CdTe, silver-on-cadmium substitution (Ag_Cd), 1 in every 16 substituted by DFT-PBE => calculated widest band gap in the vicinity of the Fermi level 0.817 eV, calculated energy gap between occupied and unoccupied states 0.000 eV; vs expt.: undoped CdTe (F-43m): band gap 1.5 eV (single crystal, 300 K, photoacoustic absorption edge)
NbZr3O8 (Pmm2, no. 25), neutral oxygen vacancy (V_O) (site 2 of 6), 24-atom supercell by rVV10 (remark: doubtful) => electronic DOS in a window of about ±0.4 eV centered on the Fermi energy 0.336 states/eV per atom
Sr2Ca2Sb2O (Imm2, no. 44) by B3LYP+D4 => calculated widest band gap in the vicinity of the Fermi level 2.033 eV, calculated energy gap between occupied and unoccupied states 2.033 eV
Ru3Co (C2/m, no. 12), (001) surface, 13.7 Å thick film by DFT-r2SCAN => electronic DOS in a window of about ±0.2 eV centered on the Fermi energy 1.062 states/eV per atom, electron spin polarization in an energy window around EF 6.90 %, maximum atom-resolved spin moment 1.670 μB